A-site-ordered perovskite NdCu3Fe4O12: calculated and measured properties

Volume: experiment: 9.92 Å³/atom (300 K, diffraction); 10.06 Å³/atom (100 K, diffraction) | calculated: r2SCAN+U+rVV10 10.06 Å³/atom; r2SCAN 9.8 Å³/atom; r2SCAN+U 10.14 Å³/atom